{"compound": "Sr (strontium)", "space_group": "Fm-3m, cubic", "system": "(001) surface, 18.0 Å slab", "method": "RPBE", "E_vac − EF [eV]": 2.40, "measured": "Sr (Fm-3m): work function 2.74 eV (approximate, photoelectric threshold)"}
{"compound": "Mo (molybdenum)", "space_group": "Im-3m, cubic", "method": "r²SCAN", "electronic density of states near the Fermi level (within about 0.4 eV) [states/eV per atom]": 0.587, "isotropically averaged Drude plasma energy [eV]": 8.586, "orientationally averaged ρλ figure of merit [10⁻¹⁶ Ω m²]": 6.300, "measured": "plasma energy 7.5 eV; Mo (Im-3m): product of resistivity and mean free path 7.7 10⁻¹⁶ Ω m² (film, 295 K, by Fuchs' model, Fuchs-Sondheimer fit of resistivity against thickness)"}